GW (G0W0@PBE) gives Al2InN3 in P-3m1, #164 a theoretical band gap of 3.26 eV. DFT-PBEsol gives orthorhombic chromium monoarsenide a volume of 14.5 Å³/atom. In experiments on it, the volume is 15.57 Å³/atom (diffraction). CHGNet 0.3.0 (machine-learned potential) predicts that Sn2MnO4 in Fmmm, #69 (remark: doubtful: it relaxed to a cell whose proportions differ from the given one's by over 8%) has a highest zone-centre vibration of the computed cell of 616.1 cm⁻¹. DFT-PBEsol gives c-boron monophosphide (+1.2% biaxial strain in the (110) plane) a static dielectric constant of 9.4. When unstrained BP (cubic, F-43m) is measured, the static permittivity is 11 (298 K). DFT-PBE gives titanium orthosilicate in P2, #3 (+1% biaxial strain in the (010) plane) (remark: doubtful) a mean electron effective mass of 6.22 m_e. PBE0@PBE gives K3Ta2NbO9 in P4/mmm, #123 (+2.25% shear strain between [100] and [001]) a theoretical band gap of 4.14 eV. DFT-PBE gives CSi3 in Fmm2, #42 a volume of 15.6 Å³/atom. MACE-MPA-0+D3(BJ) (machine-learned potential) predicts that mercury(II) telluride in F-43m, #216 (remark: without LO-TO splitting) has a highest zone-center phonon frequency of 106 cm-1. When HgTe (zinc blende, F-43m) is measured, the highest zone-centre phonon is 116 cm⁻¹ (film, 1.5 K, resonant Raman scattering). DFT (LDA) gives ordered Ga0.5Al0.5As in P3m1, #156 a volume of 22.2 Å³/atom. DFT-PBEsol predicts that Au3Ag2In2Bi3 in C2/m, #12 (+1.5% shear strain between [100] and [010]) has a mean distance to the nearest neighbour of 2.820 Å, a shortest distance from Au to its first shell of neighbours of 2.745 Å and a longest distance from Au to its first shell of neighbours of 3.198 Å. DFT-PBE predicts that Ag3Zn3Ga2 in Pmm2 has a volume of 16.7 Å³/atom. DFT-PBEsol gives TaNb2C3 in Immm (+1.5% biaxial strain in the (001) plane, other dimensions held) a density of states within about 0.2 eV of the Fermi level of 0.344 states/eV per atom, an energy relative to the unstrained cell of 12.27 meV/atom and a mean in-plane stress, positive in tension of 11.20 GPa.